MACE-MPA-0 (machine-learned potential) gives Mg2HgZnO4 [P4/mmm] (+1.5% biaxial strain in the (100) plane, other dimensions held) an E_strain of 4.412 meV per atom and a mean in-plane stress (negative in compression) of 3.926 GPa.
LDA gives Pd3Fe [C2/m] a mean density of states in a window of roughly ±0.2 eV centred on EF of 0.987 states/eV per atom, a Fermi velocity averaged over the Fermi surface of 3.141 10⁵ m/s, a DOS spin polarization near EF of -63.19 % and a maximum spin magnetic moment on a single atom of 3.232 μ_B. Experimentally, Pd3Fe (Cu3Au type, Pm-3m) has an ordered moment of 3.1 μB (for Fe, atomically ordered, neutron diffraction).
PET-OMat-S (machine-learned potential) predicts that Mg3FeB8 [Cmmm] (remark: without LO-TO splitting) has a highest Γ-point phonon frequency of 876 1/cm.
GGA-PBEsol gives GaAlB2N4 [P3m1] a softest optical mode frequency at q = 0 (negative if unstable) of 133.8 1/cm, an average high-frequency dielectric constant of 5.192, a static refractive index n(0) averaged over directions of 2.279 and a birefringence n∥ − n⊥ relative to the optic axis of 0.042.
GGA-PBEsol predicts that Cr3Si-type Nb3Pt (under 4 GPa) (remark: without LO-TO splitting) has a highest Γ-point phonon frequency of 282 1/cm.
GGA-PBEsol predicts that ScFeAl2O6 [P-3m1] (remark: not the ground state) has a formation energy of -2.72 eV per atom.
AM05 gives B2 AuZn an atomic volume of 15.3 Å³ per atom. Experimentally, it has a volume of 16.23 Å³/atom (diffraction).
LDA predicts that ScInAlN3 [C2/m] (-2.4% biaxial strain in the (100) plane) has a unit-cell edge length a of 13.66 angstrom, a lattice parameter b of 3.067 angstrom, a c of 6.058 angstrom, a mass density of 6.131 g/cm3, a ⟨dNN⟩ of 2.115 angstrom and a shortest N nearest-neighbour distance of 2.048 angstrom.
HSE gives zinc-blende CdS (-1% (001) biaxial strain) a calculated smallest direct gap of 2.200 eV. As measured, unstrained CdS (sphalerite, F-43m) has a band gap of 2.42 eV (298 K).
LDA predicts that Sc2Ge2Te5 [P-3m1] (remark: doubtful: it includes the strain energy of another functional's geometry) has a formation energy of -0.70 eV per atom.
GGA-PBEsol gives Y2Mn2Se7 [Fd-3m] (remark: not the ground state) a formation energy of -0.99 eV per atom.
optB86b-vdW gives ScInO3 [C2/m] a hole effective mass (harmonic mean over directions) of 2.774 m_e.